DFT results

- HgPO2I (P21/m): r2SCAN+D3(BJ) average volume per atom 21 Å³ per atom
- tetragonal TiGaSb (P4/nmm, #129): PET-OMat-S (machine-learned potential) average volume per atom 19 Å³ per atom
- monoclinic BiGaO3 (Cm, #8): r2SCANh+SOC average volume per atom 13 Å³ per atom
- ScZr3O (Pm-3m): DFT-LDA average volume per atom 18 Å³ per atom
- cubic CuAgP (F-43m, #216): HISS average volume per atom 16 Å³ per atom
- orthorhombic Cs3Au2Br (Immm, #71), under an applied pressure of 3 GPa: GGA-PBEsol average volume per atom 36 Å³ per atom
- rhombohedral Nb2AlC (R-3m, #166): GGA-PBEsol average volume per atom 15 Å³ per atom
- cubic ZnCd2 (Fm-3m, #225): AM05 average volume per atom 21 Å³ per atom
- rhombohedral PbS (lead sulfide) (R3m, #160): revTPSS average volume per atom 32 Å³ per atom; vs experiment: PbS (Fm-3m): volume 26.06 Å³/atom (250 K, diffraction)
- tetragonal Ge2SSe (I4_1/amd, #141): optB88-vdW average volume per atom 22 Å³ per atom
- trigonal Ti6O (P-31m, #162), +1.2% uniaxial strain parallel to [0001]: GGA-PBEsol average volume per atom 15 Å³ per atom; vs experiment: unstrained Ti6O (P-31m): volume 15.43 Å³/atom (diffraction)
- monoclinic W2OF8 (C2/m, #12), (001) biaxial strain, ε = +1.2%: DFT-LDA average volume per atom 14 Å³ per atom
- K2NiF4-type rubidium tetrafluorozincate: MACE-MPA-0 (machine-learned potential) average volume per atom 18 Å³ per atom
- rhombohedral Mg2Pb2SnS5 (R3m, #160): GGA-PBEsol average volume per atom 22 Å³ per atom
- LiYPdSi (F-43m): PET-OMat-S (machine-learned potential) average volume per atom 17 Å³ per atom
- orthorhombic RuW3O8 (Immm, #71): GGA-PBEsol average volume per atom 11 Å³ per atom
- tetragonal CdZn3Se4 (P-4m2, #115), (110) biaxial strain, ε = +1.5%: HSE06 hybrid DFT average volume per atom 25 Å³ per atom
- TiAl3-type Pd3In, under an applied pressure of 7.5 GPa: AM05 average volume per atom 15 Å³ per atom
- monoclinic Cs2KRbPt2C4 (Cm, #8): HSE06 hybrid DFT average volume per atom 28 Å³ per atom
- monoclinic Ba2CdIn2O6 (C2/m, #12): BEEF-vdW average volume per atom 19 Å³ per atom
- cubic Pb4GeSn3 (P-43m, #215): rev-vdW-DF2 average volume per atom 39 Å³ per atom
- SrHfAs2O8 (P-3m1): GGA-PBEsol average volume per atom 15 Å³ per atom
- AuRhCu2 (P4/mmm): PET-OMAD-S (machine-learned potential) (remark: doubtful: it relaxed to a cell whose proportions differ from the given one's by over 8%) average volume per atom 13 Å³ per atom
- monoclinic SrSe2 (C2/c, #15): vdW-DF3-opt2 average volume per atom 29 Å³ per atom
- monoclinic Al2Te3 (aluminum telluride) (Cc, #9): GGA-PBEsol average volume per atom 31 Å³ per atom
- triclinic CuAgGa2S2Se2 (P1, #1): r2SCAN meta-GGA average volume per atom 22 Å³ per atom
- PNO2F6 (Cmmm), at 1 GPa: PBEsol+D3 (remark: doubtful: it relaxed to a cell whose proportions differ from the given one's by over 8%) average volume per atom 11 Å³ per atom
- rhombohedral In2Ga3P2Bi3 (R3m, #160): r2SCAN meta-GGA average volume per atom 29 Å³ per atom
- tetragonal MoMnFeAl (P4mm, #99), (100) biaxial strain, ε = +3.6%: MACE-MPA-0 (machine-learned potential) average volume per atom 13 Å³ per atom
- triclinic Ag2ZnSnS3Se (P1, #1): HSE06 hybrid DFT average volume per atom 24 Å³ per atom
- monoclinic Sb3AlNAs3 (Cm, #8): r2SCAN meta-GGA (remark: doubtful: it relaxed to a cell whose proportions differ from the given one's by over 8%) average volume per atom 26 Å³ per atom
- orthorhombic VRuPtPd (Pmmm, #47): TM average volume per atom 14 Å³ per atom